Computed values

## ZrTi3O8 (C2/m), +2% biaxial strain in the (001) plane
DFT (LDA) results
mean atomic volume: 10.8 A^3/atom

## BiGa2N3 (P3m1, trigonal)
DFT (LDA) results
mean atomic volume: 13.4 A^3/atom

## Y2ScGaN4 (R-3m, rhombohedral)
DFT (PBEsol) results
mean atomic volume: 12.4 A^3/atom

## ZnIr (Pm-3m)
DFT (LDA) results
mean atomic volume: 13.0 A^3/atom

## Pt (Fm-3m, cubic)
SCAN results
mean atomic volume: 14.8 A^3/atom
expt.: volume = 15.09 Å³/atom (diffraction)

## simple cubic Bi
PBEsol+D3(BJ) results
mean atomic volume: 32.1 A^3/atom
expt.: Bi (R-3m): volume = 35.38 Å³/atom (diffraction)

## SnO (Cmc21, orthorhombic), at 3 gigapascals
PBE+D3(BJ) results
mean atomic volume: 16.1 A^3/atom
expt.: SnO (Cmc21) at ambient pressure: volume = 19.88 Å³/atom (diffraction)

## TiCr3O6 (R3, rhombohedral)
PET-OMat-S (machine-learned potential) results
mean atomic volume: 10.5 A^3/atom